Calculated properties

Compound, Space group, System, Theory, Remark, Result, experiment
H₁₂CuSnN₂O₆, P1̄, +3% biaxial strain in the (100) plane, rev-vdW-DF2, -, "largest spin moment on one atom 0.571 μB; energy relative to the unstrained cell 2.645 meV/atom; mean in-plane stress, positive in tension 2.172 GPa", -
ZrTaCu₂, P4mm, at 4 GPa, PBE, -, volume 16 Å³ per atom, -
Mg2PtPb, P63/mmc, at 1 GPa, PET-OMat-S (machine-learned potential), -, volume 21 Å³ per atom, -
AgLuS₂, R3̄m, -, vdW-DF, doubtful, hole mass (harmonic mean over directions) 0.634 m_e, -
SbBN₂, P3m1, -, LDA, -, density of states within about 0.4 eV of the Fermi level 0.189 states/eV per atom, -
schafarzikite-type MnSb₂O₄, -, -, PBE+U, -, net magnetic moment 0.0 μB per atom, -
ReMoSe4, P21/m, -, LDA, -, density of states within about 0.4 eV of the Fermi level 0.340 states/eV per atom, -
GdLa₃AsP₇, Cc, -, PBE+U, -, largest spin moment on one atom 6.890 μB, -
ScPb2TaO6, Pmm2, -0.5% biaxial strain in the (001) plane, HSE06, -, calculated band gap 3.5 eV, -
Cd₃Zn₂Se₅, R3m, +0.5% biaxial strain in the (11-20) plane, r²SCAN, -, mean electron effective mass 0.10 electron masses, -
SnSi₂O₆, C222, -, PBEsol, -, density 3.073 g/cm³; mean distance to the nearest neighbour 1.654 Å; lattice constant a 5.217 Å; lattice constant b 9.554 Å; lattice constant c 5.874 Å; mean distance from the Sn site to its 4 nearest neighbours 1.928 Å, -
SbNbO₄, P4/mmm, -, PBEsol, doubtful, density of states within about 0.2 eV of the Fermi level 0.304 states/eV per atom, -
YSc3Ga2N6, P3m1, -, PBEsol, -, lattice constant a 3.164 Å; lattice constant c 15.34 Å; density 5.584 g/cm³; mean distance to the nearest neighbour 2.215 Å, -
SnGe₃, P4̄m2, -, GFN1-xTB (tight binding), -, volume 26 Å³ per atom, -
CoPd, Pm-3m, -, revPBE, -, net magnetic moment 1.1 μB per atom, "CoPd (alloy, Fm-3m): saturation moment per atom = 1.165 μB (magnetic induction)"
CsCl-type RuAl, -, +1.2% uniaxial strain along [110], PBEsol, -, "density of states within about 0.2 eV of the Fermi level 0.778 states/eV per atom; mean Fermi velocity 5.671 10⁵ m/s; energy relative to the unstrained cell 1.811 meV/atom; uniaxial stress, positive in tension 3.552 GPa", -